At the CHGNet 0.3.0 (machine-learned potential) level, BiSbSTe2 (Pm, no. 6) (under biaxial strain of +1.5% in the (001) plane) (remark: doubtful: it relaxed to a cell whose proportions differ from the given one's by over 8%) shows a strain energy per atom of 0.871 meV per atom and a mean biaxial stress (tension positive) of 0.253 GPa.

According to r²SCAN+rVV10, SnWSe4 (P3m1, no. 156) (pressurized to 4 GPa) has a mean atomic volume of 21.7 Å³/atom.

According to DFT (PBE), BaTaO3 (Pm-3m, no. 221) has a mean atomic volume of 14.1 Å³/atom.

At the PET-OMAD-S (machine-learned potential) level, HfO2 (P42/nmc) (+3% uniaxial strain along [100], other dimensions held) shows a strain energy per atom of 10.85 meV per atom and a σ (uniaxial, tension positive) of 10.51 GPa.

At the DFT (PBE) level, TiPdSi2 (Pmn2_1, no. 31) (under biaxial strain of -3% in the (001) plane) shows a mean atomic volume of 14.1 Å³/atom.

At the rev-vdW-DF2 level, MoVS4 (P-6m2, no. 187) shows a net magnetic moment μ of 0.12 μ_B/atom.

At the DFT (PBE) level, Si4Ge3C (P-43m, no. 215) ((001) biaxial strain, ε∥ = +3%, ε⊥ = 0) (remark: doubtful: it includes the strain energy of another functional's geometry) shows a strain energy per atom of -6.700 meV per atom.

At the MACE-MPA-0 (machine-learned potential) level, Ge3N4 (I-43d, no. 220) (-1.2% strain applied along the [110] axis) shows a mean atomic volume of 11.7 Å³/atom.

According to DFT (PBE), FeCoGa2 (Pmc2_1, no. 26) has a net magnetic moment μ of 0.69 μ_B/atom.

At the SevenNet-l3i5 (machine-learned potential) level, Ge7Si3 (R3m) shows an arithmetic mean of the Voigt and Reuss shear moduli of 34.02 GPa, a VRH Young's modulus of 88.06 GPa, a c11 of 120.9 GPa, a c12 of 49.70 GPa, a c13 of 45.52 GPa and a c33 of 118.5 GPa.

According to r2SCAN meta-GGA, ordered AlSb0.25P0.75 (P-43m, no. 215) has an arithmetic mean of the Voigt and Reuss shear moduli of 45.47 GPa, a VRH Young's modulus of 114.5 GPa, a c11 of 121.2 GPa, a c12 of 58.25 GPa and a c44 of 58.21 GPa.

At the HSE06@PBE level, ordered Ge1.5Si1.5N4 (C2, no. 5) (-1.2% strain applied along the [001] axis) shows a computed Eg (direct) of 4.814 eV.

At the HSE06@PBE level, quartz (SiO2) (P3_221, no. 154) (+2% strain applied along the [11-20] axis) shows a computed Eg (direct) of 7.906 eV. In experiments on unstrained SiO2 (P42/mnm), the optical gap is 8.75 eV (single crystal, 290 K, optical absorption threshold).

According to DFT (PBEsol), ordered AlAs0.875Sb0.125 (Pm, no. 6) has a bulk modulus K of 69 GPa.

At the DFT (PBE) level, AgCu3Au2Sn2 (Amm2) shows a mean atomic volume of 17.4 Å³/atom.

At the PET-OMAD-S (machine-learned potential) level, TaMoN2 (P-6m2, no. 187) shows a c44 of 160.3 GPa, a Hill-averaged Poisson ratio of 0.277, a longitudinal sound velocity vl (polycrystalline) of 6.756 km/s, a speed of sound (shear waves, polycrystal) of 3.754 km/s and a ΘD (elastic) of 572.7 K.

At the LAK level, Hf2NbCN2 (Imm2, no. 44) shows a density of states within about 0.2 eV of the Fermi energy of 0.286 states/eV per atom.

At the MACE-MPA-0 (machine-learned potential) level, orthorhombic NiGe (Pnma) (-3.6% biaxial strain in the (001) plane) shows a strain energy per atom of 20.98 meV per atom and a mean biaxial stress (tension positive) of -6.722 GPa.

According to PET-OMat-S (machine-learned potential), K2PtH6 (Fm-3m, no. 225) (under biaxial strain of +1.2% in the (110) plane) has a mean atomic volume of 15.6 Å³/atom.

At the SevenNet-l3i5 (machine-learned potential) level, ordered Si0.5Sn0.5 (P6_3mc, no. 186) shows a heat of formation of 0.17 eV/atom.

According to DFT (PBEsol), TiSn3S4Se4 (C2/m, no. 12) (-2.4% strain applied along the [001] axis) has a density of states within about 0.4 eV of the Fermi energy of 0.263 states/eV per atom, a strain energy per atom of 3.285 meV per atom and a σ (uniaxial, tension positive) of -1.544 GPa.

According to DFT (PBE), ordered GaAs0.25P0.25Sb0.5 (Pm, no. 6) has a lowest zone-center optical phonon frequency (negative if imaginary) of 49.35 cm^-1.

According to HSE06 hybrid DFT, ordered InP0.5As0.5 (Pmn2_1, no. 31) has a computed E_gap of 0.64 eV.

According to DFT (PBE), rock-salt ScBi (Fm-3m, no. 225) (-0.5% strain applied along the [111] axis) has a density of states within about 0.2 eV of the Fermi energy of 0.195 states/eV per atom, a mean Fermi speed of 6.448 10⁵ m/s, a strain energy per atom of 0.124 meV per atom and a σ (uniaxial, tension positive) of -0.283 GPa.

According to PBE+rVV10L, TiRuCoNi (F-43m, no. 216) has a mean atomic volume of 12.8 Å³/atom.

According to DFT (PBE), MoO2 (P4_2nm, no. 102) (lattice parameters set to MnO2 values) has a density of states within about 0.4 eV of the Fermi energy of 0.595 states/eV per atom.

At the DFT (PBEsol) level, Suzuki-type Li6CoCl8 shows a cell length a of 10.14 Å, a density ρ of 2.450 g cm⁻³, an average nearest-neighbor distance of 2.476 Å, a distance from lithium to the closest atom in its first coordination shell of 2.534 Å and a longest Li–X distance (X = first-shell neighbor) of 2.537 Å. When it is measured, a = 10.258 Å (diffraction).

At the DFT-LDA level, ordered Mg0.75Cd0.25GeO2 (Pm, no. 6) shows a computed Eg (direct) of 1.263 eV.

At the HSE06@PBE level, InGaAlP3 (Cm, no. 8) shows a computed E_gap of 2.20 eV.

According to AM05, a 2D form of WTe2 (lattice parameters set to SnTe2 values) (remark: doubtful) has a vacuum work function of 4.76 eV.

At the DFT-LDA level, Ta2S5 (Cmmm, no. 65) (pressurized to 3 GPa) shows a density of states within about 0.2 eV of the Fermi energy of 0.539 states/eV per atom.

At the GLLB-SC level, Mg4CBr4 (I4/mmm, no. 139) (pressurized to 6 GPa) shows a CBM effective mass of 0.22 m_0.